Computed values

crystal; space group; case; functional; remark; mean atomic volume [Å³/atom]; lab value
Ga2AlNSb2; I-4m2; +2% biaxial strain in the (110) plane; DFT (PBE); -; 23.3; -
Mo2Re2ZnAl; No. 8; +3.6% biaxial strain in the (100) plane; DFT (PBE); -; 15.5; -
InGa3O6; No. 8; -1% biaxial strain in the (010) plane; DFT (PBEsol); -; 11.3; -
Sr2ZrPbO6; No. 38; -; DFT (PBE); -; 15.5; -
ZnSnO2; P4/nmm; -; DFT (LDA); -; 14.2; -
CsLuTi2O6; No. 38; at 3 GPa; SevenNet-l3i5 (machine-learned potential); -; 12.7; -
CsAu2I3; Cmcm; -; PET-OMat-S (machine-learned potential); -; 43.4; -
In6AlGaS8; No. 38; +1.2% biaxial strain in the (010) plane; DFT (r2SCAN); -; 26.1; -
Ge5Si3; No. 156; at 1.5 GPa; MACE-MPA-0 (machine-learned potential); -; 21.8; -
HfZrTiN3; No. 44; -1.5% biaxial strain in the (001) plane; PET-MAD-S 1.6 (machine-learned potential); -; 11.0; -
B4 zinc monoxide; -; -2.4% biaxial strain in the (0001) plane; SevenNet-l3i5+D3(BJ) (machine-learned potential); -; 11.9; unstrained ZnO (P63mc): volume = 11.90 Å³/atom (293 K, diffraction)
PdSe (palladium monoselenide); No. 216; -; DFT (PBE); -; 23.2; PdSe (P42/mbc): volume = 19.50 Å³/atom (153 K, diffraction)
SnSiO4; No. 14; -; PET-OMAD-S+D3(BJ) (machine-learned potential); -; 9.7; -
YGaN2; P4/mmm; -; DFT (PBEsol); -; 12.6; -
BiTaO4; Cmmm; -; DFT (r2SCAN); -; 14.2; BiTaO4 (Pnna): volume = 13.72 Å³/atom (diffraction)
brucite MgH2O2; No. 164; -; DFT (LDA); -; 7.4; volume = 8.20 Å³/atom (diffraction)
NbPb2; P6222; -; PET-MAD-S 1.6 (machine-learned potential); -; 23.2; -
LaIrGe3; I4mm; -; DFT (PBE); -; 20.4; -
In6Se7; No. 11; -1.5% biaxial strain in the (100) plane; DFT (PBEsol); -; 24.9; unstrained In6Se7 (P21): volume = 25.55 Å³/atom (diffraction)
Ba2HgO3; No. 15; -; DFT (PBEsol); -; 19.0; -
HfSnO4; No. 123; -; DFT (LDA); -; 10.7; -
RbLiSe; No. 216; -; DFT (r2SCAN); -; 33.3; -
TiMo2PtS8; No. 156; -2% biaxial strain in the (0001) plane; GFN1-xTB (tight binding); doubtful: it relaxed to a cell whose proportions differ from the given one's by over 8%; 16.8; -
MnNiC2O6; No. 148; -; DFT (PBE); -; 9.9; -